Computed values

The (100) surface plane of HfGeO4 (hafnium germanate) [I-4m2] (slab thickness = 7.7 Å) was studied in PBE, where its CBM depth below vacuum equals 3.81 eV.

The (11-20) surface of InGaAsSb [R3m] (8.5 Å film) was studied in LDA, where its CBM depth below vacuum equals 4.19 eV.

Within r2SCAN, the (11-20) surface plane of CdSe (cadmium(II) selenide) [P63/mmc] (slab thickness = 10.2 Å) is found to have a CBM depth below vacuum of 4.74 eV. In the lab, CdSe (P63mc) shows an electron affinity of 4.95 eV (approximate value).

The (11-20) surface plane of Al2GaSb3 [P3m1] (slab thickness = 6.5 Å) was studied in HSE06, where its CBM depth below vacuum equals 4.74 eV.

Within PBEsol, the (001) surface plane of SnHfO4 [P21/c] (slab thickness = 5.3 Å) is found to have a CBM depth below vacuum of 4.43 eV.

The (0001) surface plane of ilmenite lithium metaniobate (slab thickness = 4.7 Å) was studied in r2SCAN, where its CBM depth below vacuum equals 2.37 eV. Experimentally, LiNbO3 (R3c) has an electron affinity of 1.5 eV.

A sheet of β-InSe [P63/mmc] (1 layer) was studied in HSE06@PBE, where its CBM depth below vacuum equals 4.13 eV. Experimentally, InSe (layered, R3m) has an electron affinity of 4.45 eV (few layers).

An atomically thin sheet of GaFeCl6 [R3] (layer number N = 1) was studied in rev-vdW-DF2 (remark: doubtful: the cells may be in different spin or electronic states, so their differences needn't come from the stated change), where its CBM depth below vacuum equals 6.92 eV.

An atomically thin sheet of CdI2-type magnesium diiodide (layer number N = 1) was studied in PBE+D3, where its CBM depth below vacuum equals 2.74 eV.

Within PW91, the (010) surface plane of ordered In0.5Ga0.25Al0.25Sb [Cm] (slab thickness = 4.5 Å) is found to have a CBM depth below vacuum of 3.56 eV.

An atomically thin sheet of ordered PtS0.5Se1.5 was studied in r2SCAN (remark: doubtful), where its CBM depth below vacuum equals 4.61 eV.

The (0001) surface plane of α-quartz germanium(IV) oxide (slab thickness = 7.7 Å) was studied in PBE, where its CBM depth below vacuum equals 5.67 eV.

The (0001) surface plane of corundum-type diindium trioxide [R-3c] (slab thickness = 4.8 Å) was studied in PBE, where its CBM depth below vacuum equals 4.30 eV. As measured, In2O3 (Ia-3) has an electron affinity of 4.5 eV.

Within PBE+U, the (010) surface plane of ordered Hf0.5Ti0.5O2 [P21212] (slab thickness = 5.1 Å) is found to have a CBM depth below vacuum of 3.38 eV.

Within HSE06@PBE, an atomically thin sheet of ordered W0.75Mo0.25S1.5Se0.5 [Cm] (thickness of 2 layers) (remark: doubtful) is found to have a CBM depth below vacuum of 3.29 eV.

Within HSE06@PBE, the (100) surface plane of Ga2AlN3 [Imm2] (slab thickness = 7.9 Å) is found to have a CBM depth below vacuum of 3.43 eV.

The (111) surface of Li2O [Fm-3m] (16.0 Å film) was studied in PBE+D3, where its CBM depth below vacuum equals 0.78 eV.

Within HSEsol, the (11-20) surface plane of ordered Hg0.4Zn0.6S [R3m] (slab thickness = 5.9 Å) is found to have a CBM depth below vacuum of 3.86 eV.

The (11-20) surface plane of ordered Cs0.5Rb0.5H [R-3m] (slab thickness = 11.0 Å) was studied in PBE, where its CBM depth below vacuum equals 1.00 eV.

Within r2SCAN, the (11-20) surface plane of CuPt-ordered Ga0.5In0.5As [R3m] (slab thickness = 6.2 Å) is found to have a CBM depth below vacuum of 4.58 eV.

The (100) surface plane of ordered GeS0.75Se1.25 [C2] (slab thickness = 5.1 Å) was studied in PBE, where its CBM depth below vacuum equals 4.55 eV.

The (101) surface plane of SnSi2 [I41/amd] (d_slab = 8.0 Å, hydrogen termination) was studied in AM05, where its CBM depth below vacuum equals 3.53 eV.

The (10-10) surface of PbSnS2 [R-3m] (7.3 Å film) was studied in HSE06, where its CBM depth below vacuum equals 4.07 eV.

An atomically thin sheet of AsI3 (arsenous iodide) was studied in HSE06, where its CBM depth below vacuum equals 3.72 eV.

Within LDA, the (0001) surface of rhombohedral Bi [R-3m] (3.8 Å film) is found to have a CBM depth below vacuum of 4.47 eV.

A sheet of Ga2SeS [R3m] (3 layers) was studied in HSE06@PBE (remark: doubtful), where its CBM depth below vacuum equals 4.24 eV.

Within r2SCAN, the (11-20) surface plane of ilmenite sodium metaantimonate [R-3] (slab thickness = 10.7 Å) is found to have a CBM depth below vacuum of 4.64 eV.

Within HSE03, the (11-20) surface plane of GeSi2 [P3m1] (d_slab = 3.9 Å, hydrogen termination) is found to have a CBM depth below vacuum of 2.71 eV.

An atomically thin sheet of ordered Mo0.75W0.25S2 was studied in PBE, where its CBM depth below vacuum equals 4.11 eV.

A film, in (11-20) orientation, of ordered Cd0.5Zn0.5Te (≈9-Å-thick layer, film plane {110} in the underlying cubic frame, outermost Te exchanged for Se) was studied in PBE, where its CBM depth below vacuum equals 3.87 eV.

The (11-20) surface plane of SnSrSe2 [R-3m] (slab thickness = 4.4 Å) was studied in HSE06@PBE, where its CBM depth below vacuum equals 2.20 eV.

Within PBE0@PBE, a sheet of PbCdTe2 [R3m] (2 layers) is found to have a CBM depth below vacuum of 4.13 eV.